DFT results

Calculations on Ge on the P site (site 1 of 6) in TaNbP$_{2}$ [Cm] (16.7% Ge-doped) with PBE+SOC (remark: doubtful) yield an electronic DOS in a window of about ±0.4 eV centered on the Fermi energy of 0.356 states/eV per atom.
Calculations on O on the N site in wurtzite H$_{4}$NF (sublattice concentration 1/6) with TPSS yield a theoretical largest E$_{g}$ near the Fermi energy of 6.269 eV and a theoretical energy gap between occupied and unoccupied states of 0.000 eV.
Calculations on a RhCo(11-20) slab [R-3m] (7.8 Å thick film) with PBE+D2 yield a magnetic moment of 1.20 Bohr magnetons per atom.
Calculations on alpha-Ge with hybrid DFT (HSE06) (remark: doubtful: the result may owe much to the strain of another method's geometry) yield a theoretical minimum direct band gap of 0.338 eV.
With HSEsol, we obtain for a (001)-oriented film of AlTaO$_{4}$ (around 10 Å in thickness) a CBM depth below vacuum of 3.52 eV.
Calculations on Nb on the Ti site in ilmenite-type MgTiO$_{3}$ (25% Nb-doped) with DFT (r2SCAN) yield a lattice constant a of 5.090 Å, a c-axis length of 13.95 Å, an avg. dopant–NN distance (6 neighbors) of 2.028 Å and a lattice volume change on a per-atom basis of 2.059 %.
Calculations on SnSi$_{4}$GeC$_{6}$ [Cm] with PET-OMAD-S (machine-learned potential) yield an incompressibility of 190 GPa.
With DFT (PBE), we obtain for Co on the Mn site in NiAs-type MnSe [P6$_{3}$/mmc] (sublattice concentration 1/18) a ΔE$_{sub}$ of 1.10 eV.
With DFT (PBE), we obtain for the (11-20) surface of Cd2SSe [R-3m] (5.9 Å film) an E$_{surf}$ of 0.60 J m⁻².
With optB88-vdW, we obtain for vanadium on the Mo site (next to 4 S and 2 Se) in Mo$_{4}$S$_{4}$SeTe$_{3}$ [Cm] (sublattice concentration 1/8) a theoretical energy gap between occupied and unoccupied states of 0.000 eV.
Calculations on Si$_{4}$Ge$_{3}$C [P-43m] with PET-OMat-S (machine-learned potential) yield a volume per atom of 18.4 Å^3/atom.
Calculations on a K$_{2}$GeF$_{6}$(10-10) slab [P-3m1] (4.9 Å thick film) with DFT (PBEsol) yield an E$_{surf}$ of 0.23 J m⁻².
With DFT (PBEsol), we obtain for Bi substituting for Sb in FeSb3 [Im-3] (1 in 24) an electronic DOS in a window of about ±0.4 eV centered on the Fermi energy of 0.740 states/eV per atom, a spin polarization P close to the Fermi level of -57.37 %, a total spin magnetic moment of the cell of 7.229 μ_B and a maximum spin magnetic moment on a single atom of 0.884 μ_B.
With DFT (PBE), we obtain for B on the C site (site 1 of 3) in SiC$_{7}$ [P-42m] (+0.8% biaxial strain in the (001) plane, 1/28 doping) a lattice constant a of 3.842 Å, a c-axis length of 3.808 Å, an avg. dopant–NN distance (4 neighbors) of 1.715 Å and a lattice volume change on a per-atom basis of 0.303 %.
With DFT (PBEsol), we obtain for a BiSbSTe$_{2}$(010) slab [Cm] (8.4 Å thick film) an IP of 4.66 eV.
As measured, HfO2 (P21/c) has a volume of 11.53 Å³/atom (diffraction). Calculations on monoclinic HfO2 [P21/c] with DFT (PBE) yield a volume per atom of 11.8 Å^3/atom.
With DFT (PBEsol), we obtain for a TiPtSi$_{2}$(100) slab [Pmn2$_{1}$] (4.0 Å thick film) a WF of 4.65 eV.
Measurements on TiSe (P63/mmc) find a volume of 17.06 Å³/atom (diffraction). With DFT (PBEsol), we obtain for TiSe [P6$_{3}$/mmc] a volume per atom of 16.5 Å^3/atom.
Calculations on Ge7C [P-3m1] with DFT (PBEsol) yield a ΔH$_{f}$ of 0.35 eV atom⁻¹.
With DFT (r2SCAN), we obtain for Na$_{3}$LiC$_{2}$O$_{6}$ [Cm] (remark: doubtful: the cell isn't fully relaxed) a reciprocal of the direction-averaged inverse hole effective mass of 2.976 m_e and a ΔE$_{mix}$ vs. C2/m Na$_{2}$CO$_{3}$ and C2/m Li$_{2}$CO$_{3}$ of 26.09 meV atom⁻¹.
Calculations on a LiCd(111) slab [Fd-3m] (11.2 Å thick film) with DFT-LDA yield an electronic DOS in a window of about ±0.2 eV centered on the Fermi energy of 0.343 states/eV per atom.
Calculations on the (110) surface of BaMnAu2 [P4/mmm] (9.7 Å film) with DFT (PBE) yield a magnetic moment of 1.11 Bohr magnetons per atom.
With DFT (PBEsol), we obtain for a MnP-type PtSi(100) slab (13.9 Å thick film) an E$_{surf}$ of 1.74 J m⁻².
With DFT-LDA, we obtain for a 2D form of MoSSe [P-3m1] (3 monolayers) (remark: doubtful) an IP of 4.81 eV.
Calculations on SnSi$_{5}$ [P3m1] with DFT (PBE) yield a volume per atom of 22.8 Å^3/atom.
In experiments on GaTe0.5Se0.5 (alloy, monoclinic, C2/m), the band gap is 1.8 eV (nanostructure, photoluminescence). Calculations on Ga$_{2}$TeSe [P3m1] with DFT-LDA yield a theoretical minimum direct band gap of 0.272 eV.
In experiments on MoTe2 (P63/mmc), the ionisation energy is 4.9 eV ((0001) face, photoemission). Calculations on a 2D form of 2H-MoTe$_{2}$ (3 monolayers) with rSCAN yield an IP of 4.98 eV.
With PBE+D4, we obtain for a neutral N antisite on the P site in Al$_{2}$NP [P3m1] (36 atoms per supercell, pure elements as reference) (remark: doubtful: it includes the strain energy of another functional's geometry) an E$_{f}$ of -2.03 eV.
Calculations on a 2D form of Nb$_{2}$S$_{3}$Te [Pmn2$_{1}$] (3 monolayers) with DFT (r2SCAN) (remark: doubtful) yield a WF of 5.89 eV.
Calculations on a Tl$_{3}$Br$_{2}$I(11-20) slab [P-6m2] (6.8 Å thick film) with DFT (PBEsol) yield a CBM depth below vacuum of 3.16 eV.
Calculations on a neutral In vacancy in InGaN2 [Pmc21] (32-atom cell, from the pure elements) with DFT (PBE) (remark: doubtful: it includes the strain energy of another functional's geometry) yield an E$_{f}$ of 5.86 eV.
Calculations on the (010) surface of MgZnF4 [Cmmm] (13.5 Å film) with HSE06@PBE yield a CBM depth below vacuum of 3.82 eV.